Ga1 In1 O6 Sc2 [No. 164], -1% uniaxial strain along [0001] by SG4 => wavenumber of the lowest-lying optical phonon at the Brillouin zone centre (negative if imaginary) 68.93 1/cm
As5 B1 Ga2 In2 [No. 119], +4.5% uniaxial strain along [110] by LAK => theoretical energy gap 0.26 eV
Mg1 Pt2 Sc1 Y1 [No. 119], +1.5% biaxial strain in the (001) plane by r²SCAN => a-axis lattice constant 4.188 Å, c-axis length 12.02 Å, calculated density 8.637 g/cm^3, average nearest-neighbor distance ⟨dNN⟩ 2.779 Å, minimum first-shell coordination distance d_min of Y 3.241 Å, distance from yttrium to the furthest atom in its first coordination sphere 3.241 Å
lanthanum orthoniobate [No. 88], -3% uniaxial strain along [001] by SOGGA => atomic volume 13.4 Å³/atom [measured: unstrained LaNbO4 (C2/c): volume 13.85 Å³/atom (diffraction)]
Fr6H2BrCl3 [Cm] by r²SCAN => maximum zone-centre phonon frequency ω_max of the modelled cell 546.2 1/cm, excess enthalpy over a mechanical mixture of P-3m1 Fr3HCl2 and P-3m1 Fr3HBr2 1.240 meV per atom
Ti2Au3 [C2/m] by EAM (force field) (remark: without LO-TO splitting) => top zone-centre optical mode 223 1/cm
Hf2 S3 Se3 Sn1 [No. 156], +1.5% biaxial strain in the (0001) plane by HSE06+D3(BJ) => atomic volume 22.9 Å³/atom
magnesium metastannate [No. 62], on the lattice of CdSnO3 by LDA+U => theoretical smallest direct gap 1.531 eV